Task: estimate the PBE result for In2B5AlN8 (No. 156).
Answer: volume 9 Å³ per atom

Task: estimate the PET-OMAD-S (machine-learned potential) result for Nb2Cr2CN (No. 99) ((001) in-plane biaxial strain of -0.75%).
Answer: energy relative to the unstrained cell 2.317 meV/atom and mean in-plane stress, positive in tension -4.538 GPa

Q: What does PBEsol give for TiSiN2O (No. 8)?
A: The formation energy is -1.7 eV per atom.

Q: What does r²SCAN give for CoPdSbAs (No. 25) ((001) in-plane biaxial strain of +1.2%)?
A: The volume is 17 Å³ per atom.

Task: estimate the MACE-MPA-0 (machine-learned potential) result for EuC6 (No. 194).
Answer: formation energy -0.2 eV per atom

Q: What does r²SCAN give for Co2PdNiGe4 (No. 6)?
A: The calculated band gap is 0.0 eV.

Q: What does PBE give for Al3Sb2As (No. 156)?
A: The calculated smallest direct gap is 0.387 eV.

Q: What does PBE give for Hf2SiN4 (No. 122) ((001) in-plane biaxial strain of -2.4%)?
A: The hole mass (harmonic mean over directions) is 1.024 m_e, the energy relative to the unstrained cell is 15.91 meV/atom and the mean in-plane stress, positive in tension is -8.346 GPa.

Task: estimate the GFN1-xTB (tight binding) result for ordered Ge0.9Si0.1 (No. 160) (remark: without LO-TO splitting).
Answer: highest zone-center phonon frequency 312 cm⁻¹

Q: What does CHGNet 0.3.0 (machine-learned potential) give for BaSrTiZrO6 (No. 216) ((001) in-plane biaxial strain of -1.6%)?
A: The volume is 14 Å³ per atom.

Q: What does LDA give for In2GaAlO6 (P-6m2) (-1% biaxial strain in the (11-20) plane)?
A: The mean electron effective mass is 0.24 electron masses.

Q: What does PBEsol give for BiSc2GaN4 (No. 12)?
A: The mean distance from the Bi site to its 6 nearest neighbours is 2.449 Å.

Q: What does PBEsol give for Pt2AgCu5 (No. 65) ((010) in-plane biaxial strain of -0.75%)?
A: The energy relative to the unstrained cell is 0.899 meV/atom and the mean in-plane stress, positive in tension is -1.160 GPa.

Q: What does PBEsol give for MoRuPt4Si6 (Pm) (+2.25% shear strain between [010] and [001])?
A: The density of states within about 0.4 eV of the Fermi level is 0.288 states/eV per atom, the energy relative to the unstrained cell is 2.881 meV/atom and the shear stress is 2.848 GPa.

When Na3BiO4 (monoclinic, P2/c) is measured, the band gap is 2.61 eV (powder).
Q: What does HSE06 give for Na3BiO4 (No. 121)?
A: The calculated band gap is 3.0 eV.

Q: What does GFN1-xTB (tight binding) give for W2MoVS8 (No. 25) ((010) in-plane biaxial strain of -2%)?
A: The density of states within about 0.4 eV of the Fermi level is 0.353 states/eV per atom, the energy relative to the unstrained cell is 7.518 meV/atom and the mean in-plane stress, positive in tension is -3.910 GPa.

Task: estimate the PBEsol result for ordered Si2.5Ge1.5C (No. 119).
Answer: density of states within about 0.2 eV of the Fermi level 0.090 states/eV per atom

Q: What does PBEsol give for KNaFeF4 (No. 42)?
A: The net magnetic moment is 0.0 μB per atom.

Task: estimate the optB88-vdW result for MgY4ScOs2 (No. 166).
Answer: density of states within about 0.2 eV of the Fermi level 0.834 states/eV per atom

Task: estimate the MACE-MPA-0 (machine-learned potential) result for Ni2GeSi (P21/m).
Answer: lowest optical phonon at the zone centre (negative if imaginary) 121.7 cm⁻¹

Task: estimate the PBEsol result for hcp ruthenium metal ((0001) in-plane biaxial strain of +1%).
Answer: strain normal to the (0001) plane -0.554 %

Task: estimate the PET-OMAD-S (machine-learned potential) result for Mg2Cd3ZnTe6 (No. 21).
Answer: volume 33 Å³ per atom

Task: estimate the PBE result for ordered AlP0.5As0.5 (No. 160) ((0001) in-plane biaxial strain of -2.4%).
Answer: static dielectric constant 11

Q: What does PBEsol give for hcp nickel (No. 194) ((11-20) in-plane biaxial strain of -2.4%)?
A: The strain normal to the (11-20) plane is 2.698 %.

Task: estimate the PET-OMAD-S (machine-learned potential) result for Pt2Pb7Sn (No. 8).
Answer: shear modulus (Hill average) 15.51 GPa and Young's modulus (Hill average) 41.93 GPa

Task: estimate the PET-OMat-S (machine-learned potential) result for PtAgCuAl (No. 47) (uniaxial strain ∥ [001]: +3.6%, transverse dimensions constant).
Answer: energy relative to the unstrained cell 10.51 meV/atom and uniaxial stress, positive in tension 6.008 GPa

Task: estimate the PBE result for Ni3CoN (No. 160).
Answer: formation energy 0.2 eV per atom

Task: estimate the r²SCAN result for HfIrSi (No. 189).
Answer: formation energy -1.1 eV per atom

Experimentally, GaAs (F-43m) has a volume of 22.59 Å³/atom (diffraction).
Task: estimate the rVV10 result for GaAs (P63/mmc).
Answer: volume 28 Å³ per atom

Experimentally, SiC (4-layer polytype, P63mc) at ambient pressure has a density of 3.21 g/cm³ (ceramic, sintered, mixed 4H/6H, powder with 0.6 wt% O). Experimentally, SiC (4H, P63mc) at ambient pressure has a = 3.08 Å (may contain about 1 at% Al, X-ray diffraction).
Task: estimate the PBEsol result for 4H-carborundum (P = 7.5 GPa).
Answer: lattice constant a 3.044 Å, lattice constant c 9.962 Å, density 3.331 g/cm³, mean distance to the nearest neighbour 1.864 Å, shortest distance from Si to its first shell of neighbours 1.862 Å and longest distance from Si to its first shell of neighbours 1.873 Å

Q: What does B3LYP give for In2AlPAs2 (No. 8)?
A: The calculated smallest direct gap is 2.028 eV.

In experiments on Ge0.25Si0.75 (diamond-type random alloy, Fd-3m), the highest zone-centre phonon is 502 cm⁻¹ (film, 300 K, Raman scattering).
Q: What does GFN1-xTB (tight binding) give for ordered Ge0.25Si0.75 (No. 42) (-1.5% uniaxial deformation along [001]) (remark: without LO-TO splitting)?
A: The highest zone-center phonon frequency is 447 cm⁻¹.